compound	space group	system	experiment	functional	remark	result
WTe3	P21/m	-	-	r²SCAN+rVV10	-	electronic DOS in a window of about ±0.4 eV centered on the Fermi energy 0.388 states/eV per atom
Fr2RbGaF6	Fm-3m, cubic	Al-for-Ga substitution (Al_Ga), substitution level 1/4	-	SCAN+rVV10	doubtful: it includes the strain energy of another functional's geometry	substitutional energy -4.0 eV
VSn3S4Se4	P2/m, monoclinic	Sb-for-S substitution (Sb_S) (next to 3 Sn), substitution level 1/8	-	PBEsol+DMFT	-	max. long-lived d moment (PM state) 1.998 μ_B; highest instantaneous on-site magnetic moment of the d electrons 2.457 μ_B
K2NaAg3C6N6	P-31m, trigonal	-	-	DD-RSH-CAM	-	calculated maximum bandgap in the neighbourhood of the Fermi energy 5.930 eV; calculated E_LUMO − E_HOMO 5.930 eV
Pt12Pd3Ga	P4/mmm, tetragonal	neutral antisite Pd on the Pt sublattice (Pd_Pt) (site 4 of 5), 32-atom supercell, elemental reference states	-	optB88-vdW	doubtful: it includes the strain energy of another functional's geometry	defect formation energy -0.1 eV
FePdNi4	C2/m	(110) surface, 6.4 Å film	-	r2SCAN meta-GGA	-	surface formation energy 2.4 J m⁻²
MnAl6Si2	P-62m, hexagonal	-	-	DFT-LDA	doubtful: it includes the strain energy of another functional's geometry	enthalpy of formation -0.1 eV atom⁻¹
MnTe2	P-3m1	Ga substituting for Mn, 1 in 9	-	r2SCAN meta-GGA	doubtful: it includes the strain energy of another functional's geometry	substitutional energy 1.1 eV
α-NiMoO4	C2/m	-	band gap = 2.2 eV, ordered moment = 1.62 μB (for Ni, 1.5 K, neutron powder diffraction)	PBE0-1/3	-	calculated maximum bandgap in the neighbourhood of the Fermi energy 5.604 eV; calculated E_LUMO − E_HOMO 5.604 eV; max. atomic spin moment m_s 1.753 μ_B
TiNbC	R-3m, rhombohedral	neutral antisite Ti on the Nb sublattice (Ti_Nb), 24-atom supercell, elemental reference states	-	PET-MAD-S 1.6 (machine-learned potential)	-	defect formation energy -0.3 eV
Ti6AlAs2	P31m, trigonal	neutral antisite Al on the As sublattice (Al_As), supercell size: 27 atoms	-	HISS	-	electronic DOS in a window of about ±0.4 eV centered on the Fermi energy 0.431 states/eV per atom
L12 Mn3Ge	Pm-3m	Co substituting for Mn, 1 in 24	-	DFT (PBEsol)	-	electronic DOS in a window of about ±0.4 eV centered on the Fermi energy 1.146 states/eV per atom; electron spin polarization in an energy window around E_F 40.46 %; net spin magnetisation per cell 41.48 μ_B; max. atomic spin moment m_s 1.897 μ_B